DFT results

[GGA-PBEsol] AlBNSb (space group No. 25): volume = 14.3 Å³/atom
[MACE-MPA-0 (machine-learned potential)] Pt2S6W, sheet: energy of formation = -0.19 eV/atom
[HSE06@PBE] BiGa2N3 (space group Cm): calculated smallest direct gap = 1.432 eV
[HSE06@PBE] Ca2MoO6Zn (space group No. 87), fixed Sr2ZnMoO6 cell: calculated smallest direct gap = 4.161 eV
[rev-vdW-DF2] Pb2Si6C7Ge (space group P3m1): volume = 13.9 Å³/atom
[GGA-PBE] MoO9W2 (space group No. 164), uniaxially strained by +1.6% along [0001]: calculated band gap = 0.25 eV
[GGA-PBEsol] CNa6Te (space group No. 166): density = 2.101 g/cm³, mean distance to the nearest neighbour = 2.731 Å, lattice constant a = 4.896 Å, lattice constant c = 31.69 Å, mean distance from the Te site to its 8 nearest neighbours = 3.315 Å
[GGA-PBEsol] silicon dioxide (SiO2) (space group No. 180), uniaxially strained by -0.75% along [1-100]: mean electron mass = 0.52 m_e; vs observed: SiO2 (amorphous): electron mass = 0.5 m_e (film, tunnelling effective mass, thermally grown thin oxide, Fowler-Nordheim tunnelling)
[HSE] matlockite-type BaFCl (space group P4/nmm): calculated band gap = 6.82 eV
[SevenNet-0 (machine-learned potential)] CN2Nb4Si (space group No. 12): energy of formation = -0.67 eV/atom
[DFT-LDA] rock-salt LaSe (space group Fm-3m): elastic constant C44 = 15.99 GPa, Poisson's ratio (Hill average) = 0.312, longitudinal speed of sound in a polycrystal = 4.404 km/s, transverse speed of sound in a polycrystal = 2.301 km/s, elastic Debye temperature = 256.4 K; vs observed: Debye temperature = 231 K (NaCl type, calorimetric, from specific heat at helium temperatures)
[GGA-PBEsol] B4Rh5 (space group No. 194), uniaxially strained by -2% along [11-20]: volume = 10.6 Å³/atom; vs observed: unstrained B4Rh5 (P63/mmc): volume = 10.72 Å³/atom (diffraction)
[GGA-PBE] GaInO3 (space group No. 155), (0001) in-plane biaxial strain of -1.5%: volume = 11.5 Å³/atom; vs observed: unstrained GaInO3 (P63/mmc): volume = 11.42 Å³/atom (diffraction)
[PBE+D3(BJ)] W4Se7S (space group Cm), -3% biaxial strain in the (001) plane, other dimensions held: mean distance to the nearest neighbour = 2.486 Å, shortest distance from S to its first shell of neighbours = 2.398 Å, longest distance from S to its first shell of neighbours = 2.407 Å
[SevenNet-0 (machine-learned potential)] AuF6SnTl (space group No. 156) (remark: without LO-TO splitting): top optical phonon = 526 cm-1
[DFT-LDA] lanarkite (O5Pb2S): calculated smallest direct gap = 3.115 eV